First-principles data

Ag2ZnHfTe4 (I-4); SevenNet-l3i5 (machine-learned potential) (remark: without LO-TO splitting); maximum zone-center phonon frequency (no LO-TO splitting): 166 cm-1
monoclinic CdZn3S2Se2 (Pm); DFT-PBEsol; bulk modulus B: 67 GPa
orthorhombic Ti3TaNb2Mo3Al3 (Cmm2); DFT-r2SCAN; electronic DOS in a window of about ±0.4 eV centered on the Fermi energy: 0.525 states/eV per atom; Γ-point frequency of the computational cell's topmost phonon branch: 329.1 cm-1; ΔH_mix relative to TiNbMoAl (P4mm) and TiTaMoAl (P4mm): 0.395 meV atom⁻¹
hexagonal Ti3In3Al2 (P-62m); SevenNet-l3i5 (machine-learned potential); lowest zone-centre optic mode frequency (negative when imaginary): 75.68 cm-1
tetragonal PtZnAg2 (P4mm), at the lattice parameters of PtAuAg2; DFT-r2SCAN; ρ(300 K): 5.2 μΩ cm
tetragonal BSb (boron antimonide) (P42/mnm); DFT-PBEsol (remark: without LO-TO splitting); maximum zone-center phonon frequency (no LO-TO splitting): 662 cm-1
hexagonal YSF (yttrium fluorosulfide) (P-6m2); DFT-r2SCAN; computed Eg: 2.23 eV
rhombohedral ordered Ge0.5Si5.5C (R3m), under uniaxial strain of -1.6% in the [0001] direction; DFT-PBEsol (remark: without LO-TO splitting); maximum zone-center phonon frequency (no LO-TO splitting): 736 cm-1
D022 niobium trialuminide (I4/mmm); DFT-PBEsol (remark: doubtful); free-carrier plasma energy in the ab plane: 1.612 eV; ρ0 × λ (∥ c): 67.20 10⁻¹⁶ Ω m²
Ga (R-3m); PET-OMat-S (machine-learned potential); average volume per atom: 22.9 Å^3/atom [observed: Ga (Cmcm): volume = 18.63 Å³/atom (220 K, diffraction)]
cubic Fe3Al (triiron aluminide) (Fm-3m); AM05; net spin moment: 1.39 μ_B/atom [observed: saturation moment per atom = 1.3 μB]
trigonal Cu2TiAs2 (P-3m1), at the lattice parameters of Cu2HfAs2; DFT-r2SCAN (remark: without LO-TO splitting); maximum zone-center phonon frequency (no LO-TO splitting): 202 cm-1